Formula  Symmetry  Case  Method  Remark  Result  experimental value
SiO2  I-4  -1.5% biaxial strain in the (110) plane  PBE  -  total energy per atom referenced to zero strain 1.939 meV per atom; half-trace of the in-plane stress tensor (compression negative) -0.943 GPa  -
VW2MoS8  P3m1  at 0.5 GPa  LDA  -  near-Fermi-level density of states (DOS, window half-width ≈ 0.4 eV) 0.208 states/eV per atom; highest spin moment of any atom 0.000 μ_B  -
GaP  P63mc  on the lattice of InP  PBE+D4  doubtful  Hill shear modulus 29.06 GPa; Young's modulus (Voigt–Reuss–Hill average) 54.71 GPa; elastic stiffness coefficient c11 53.38 GPa; elastic stiffness coefficient c12 5.54 GPa; elastic stiffness coefficient c13 -10.52 GPa; elastic stiffness coefficient c33 71.13 GPa  unstrained GaP (F-43m): shear modulus 55.3 GPa (isotropic average of measured elastic constants), Young's modulus 139 GPa (polycrystal, 298 K)
antiperovskite Cr3GaN  Pm-3m  -1% biaxial strain in the (001) plane  LDA  -  calculated VBM–CBM gap 0.00 eV  -
ordered Cd0.5Zn0.5Te  P3m1  -3% biaxial strain in the (0001) plane  LDA  without LO-TO splitting  highest-frequency Γ mode without LO–TO splitting 190 1/cm  -
fcc Ca  -  -  PBEsol  -  near-Fermi-level density of states (DOS, window half-width ≈ 0.2 eV) 1.313 states/eV per atom; avg. Fermi velocity v_F 3.841 10⁵ m/s; free-carrier plasma energy averaged over all directions 4.282 eV; orientation-averaged ρλ product 11.83 10⁻¹⁶ Ω m²  -
antifluorite Rb2S  Fm-3m  -2% biaxial strain in the (001) plane  PBE  -  mean atomic volume 38.5 Å³/atom  unstrained Rb2S (Fm-3m): volume 37.31 Å³/atom (diffraction)
Y3InN4  Cmmm  -  HSE06  -  calculated VBM–CBM gap 1.93 eV  -
ordered Hf0.5Zr0.25Ti0.25N  P2/m  -1% biaxial strain in the (100) plane  SCAN  -  near-Fermi-level density of states (DOS, window half-width ≈ 0.2 eV) 0.339 states/eV per atom  -
Pb3SnTi2O9  Pmm2  -  r2SCAN  -  ρ_calc 8.286 g/cc; mean nearest-neighbor separation 2.038 angstrom; lattice parameter along the a axis 3.978 angstrom; lattice parameter b 11.86 angstrom; c lattice constant 4.164 angstrom; average Sn-site bond length (6 nearest neighbors) 2.053 angstrom  -
ScInAl2O6  R32  R32 order with 100% unlike pairs  LDA  doubtful: it includes the strain energy of another functional's geometry  energy relative to the ordered R3 structure 4.565 meV per atom  -
Mg5CdO6  Cmmm  -  MACE-MPA-0 (machine-learned potential)  -  formation energy from the elements -2.48 eV atom⁻¹  -
GeGa2S4  R-3m  at 4 GPa  LDA  -  calculated VBM–CBM gap 0.00 eV  -
CoPd3Ge2Si2  P4mm  -  PET-OMat-S (machine-learned potential)  -  lowest zone-center optical phonon frequency (negative if imaginary) 39.32 1/cm  -
Sr2ScTaO6  P4/mmm  +3.6% shear strain between [110] and [001]  PBE  -  mean nearest-neighbor separation 2.142 angstrom; minimum first-shell coordination distance d_min of Sr 2.711 angstrom; longest center-to-vertex distance in the Sr coordination polyhedron 3.135 angstrom  -
TiIr3O8  C2/m  at 5 GPa  PET-OMAD-S (machine-learned potential)  -  mean atomic volume 10.4 Å³/atom  -
ordered K0.5Li0.5Ta0.5Nb0.5O3  R3  -  LDA  -  reciprocal of the direction-averaged inverse hole effective mass 1.731 m_e  -
TlCrV2O8  P21/m  -  PBE+U  -  lattice parameter along the a axis 5.089 angstrom; lattice parameter b 8.813 angstrom; c lattice constant 8.253 angstrom; ∠(a, c) of the conventional cell 101.4 deg  -
La2Lu2N3F3  Pm  -2% biaxial strain in the (001) plane  r2SCAN  -  lattice parameter along the a axis 5.933 angstrom; lattice parameter b 3.633 angstrom; c lattice constant 7.176 angstrom; ρ_calc 7.810 g/cc; mean nearest-neighbor separation 2.280 angstrom; minimum first-shell coordination distance d_min of La 2.276 angstrom  -
ZnSiN2  R-3m  -  r2SCAN  -  mean atomic volume 8.6 Å³/atom  -
L12 PtAu3  -  -  r2SCAN  -  bulk elastic modulus 178 GPa  -
Co2CuAg  P3m1  -  PBE  -  mean atomic volume 13.0 Å³/atom  -
Hf3NbO8  P-4m2  +1.6% biaxial strain in the (110) plane  PET-MAD-S 1.6 (machine-learned potential)  -  total energy per atom referenced to zero strain 6.997 meV per atom; half-trace of the in-plane stress tensor (compression negative) 6.268 GPa  -
MgTiO3  P4mm  at 10 GPa  SCAN  -  reciprocal of the direction-averaged inverse hole effective mass 1.458 m_e  -